Computed values

CaMg(PO4)F [C2/c]; r2SCAN (remark: without LO-TO splitting); highest zone-center phonon: 1067 cm-1
CaCuCrS3 [P2_1/m]; r2SCAN (remark: without LO-TO splitting); highest zone-center phonon: 324 cm-1
Sb2Te2S [Pnma]; r2SCAN+rVV10 (remark: has imaginary modes; without LO-TO splitting); highest zone-center phonon: 325 cm-1
Si2BP [I-42d]; r2SCAN (remark: without LO-TO splitting); highest zone-center phonon: 764 cm-1
Ca3ZnGe5O14 [P321]; r2SCAN (remark: without LO-TO splitting); highest zone-center phonon: 837 cm-1
Y5W2O12 [C2/m]; r2SCAN+U (remark: has imaginary modes; without LO-TO splitting); highest zone-center phonon: 825 cm-1
Ag2MgCr2O8 [Amm2]; r2SCAN (remark: without LO-TO splitting); highest zone-center phonon: 962 cm-1
RbGd2CuS4 [Cmcm]; r2SCAN (remark: without LO-TO splitting); highest zone-center phonon: 322 cm-1
AsP3 [Cm]; r2SCAN+rVV10 (remark: without LO-TO splitting); highest zone-center phonon: 501 cm-1
Gd3YO6 [R-3]; r2SCAN (remark: without LO-TO splitting); highest zone-center phonon: 605 cm-1
HgC4N2H4Br2 [C2/m]; r2SCAN+rVV10 (remark: without LO-TO splitting); highest zone-center phonon: 3180 cm-1
In2Sn2Se5 [C2/m]; r2SCAN+rVV10 (remark: without LO-TO splitting); highest zone-center phonon: 234 cm-1
D022 TaNi3 [I4/mmm]; r2SCAN (remark: without LO-TO splitting); highest zone-center phonon: 254 cm-1
MgHfO3 [Cmcm]; r2SCAN (remark: has imaginary modes; without LO-TO splitting); highest zone-center phonon: 815 cm-1
CaSb2Te4 [R-3m]; r2SCAN+rVV10 (remark: without LO-TO splitting); highest zone-center phonon: 206 cm-1
BaAgB9O15 [R3c]; r2SCAN (remark: without LO-TO splitting); highest zone-center phonon: 1523 cm-1
η-Cu2In [P63/mmc]; r2SCAN (remark: has imaginary modes; without LO-TO splitting); highest zone-center phonon: 211 cm-1
Mn4SnO8 [C2/m]; r2SCAN+U (remark: without LO-TO splitting); highest zone-center phonon: 674 cm-1
SrYCuSe2S [Cmcm]; r2SCAN (remark: without LO-TO splitting); highest zone-center phonon: 291 cm-1
tungsten bronze NaBa2Nb5O15 [P4bm]; r2SCAN (remark: has imaginary modes; without LO-TO splitting); highest zone-center phonon: 901 cm-1
double perovskite Ca2TiSiO6; r2SCAN (remark: has imaginary modes; without LO-TO splitting); highest zone-center phonon: 911 cm-1
antifluorite K2PtBr6; r2SCAN+rVV10 (remark: has imaginary modes; without LO-TO splitting); highest zone-center phonon: 239 cm-1 [measured: highest zone-centre phonon = 251 cm⁻¹ (cubic, powder, infrared and INS)]
Zr8C5N3 [R-3m]; r2SCAN (remark: without LO-TO splitting); highest zone-center phonon: 658 cm-1
BaPd(SeO3)2 [C2/c]; r2SCAN (remark: without LO-TO splitting); highest zone-center phonon: 843 cm-1
MoOF4 [P2_1/c]; r2SCAN+rVV10 (remark: without LO-TO splitting); highest zone-center phonon: 1084 cm-1
MgInAlSe4 [I-4]; r2SCAN+rVV10 (remark: without LO-TO splitting); highest zone-center phonon: 370 cm-1
La3NSe3 [Pnma]; r2SCAN+rVV10 (remark: without LO-TO splitting); highest zone-center phonon: 487 cm-1
V2O4(SO4) [Pnma]; r2SCAN+rVV10 (remark: has imaginary modes; without LO-TO splitting); highest zone-center phonon: 1387 cm-1
Ca2TiSn2O8 [C2/m]; r2SCAN (remark: without LO-TO splitting); highest zone-center phonon: 652 cm-1
ordered GaAs0.875P0.125 [F-43m]; r2SCAN (remark: without LO-TO splitting); highest zone-center phonon: 336 cm-1
SrIrTeO6 [P312]; r2SCAN (remark: without LO-TO splitting); highest zone-center phonon: 681 cm-1
antiperovskite Y3InC; r2SCAN (remark: without LO-TO splitting); highest zone-center phonon: 336 cm-1